Simulation summary

## rock-salt PbTe [Fm-3m], Sb substituting for Te, 1 in 16
SCAN results
calculated widest DOS gap near the Fermi level E<sub>F</sub>: 0.714 eV
calculated energy of the lowest unoccupied state relative to the highest occupied state: 0.000 eV
lab value: undoped PbTe (rock salt, Fm-3m): band gap 0.32 eV (300 K, earlier experiment)